DFT results

A sheet of InPbClI2 (space group Cmcm) (2 layers) was studied in rVV10, where its electron effective mass equals 0.53 m0.
Within PET-OMat-S (machine-learned potential), Cd2Zn4SSe5 (space group Cm) is found to have an atomic volume of 25.0 Å3/atom.
Within AK13, a V_Ga^0 center (site 1 of 2) in gallium aluminum nitride Ga3AlN4 (space group Pmm2) (simulation box of 32 atoms) is found to have a theoretical widest DOS gap near the Fermi level EF of 1.847 eV and a theoretical energy gap between occupied and unoccupied states of 0.536 eV. Experimentally, Ga3AlN4 (alloy, P63mc) has a band gap of 3.95 eV (film, 106 nm, 300 K, spectroscopic ellipsometry).
Within DFT-LDA, a (11-20) film of MgCN2 (about 8 Å thick, with Cd for the outermost Mg) is found to have an ionisation energy of 5.39 eV.
MgCu2SiSe4 (space group I-42m) was studied in HSE06 hybrid DFT, where its theoretical widest DOS gap near the Fermi level EF equals 2.031 eV and its theoretical energy gap between occupied and unoccupied states equals 2.031 eV.
Within r2SCAN meta-GGA, the vanadium tantalum molybdenum oxide VTaMo2O10 (space group P4mm) is found to have a lattice parameter a of 6.902 Å and a lattice constant c of 3.969 Å.
Within rVV10, Zr2SeTe3 (space group P-3m1) is found to have a bulk modulus B0 of 29 GPa.
Within BLYP, NbPd intermetallic (space group P4/mmm) is found to have a theoretical Eg of 0.00 eV.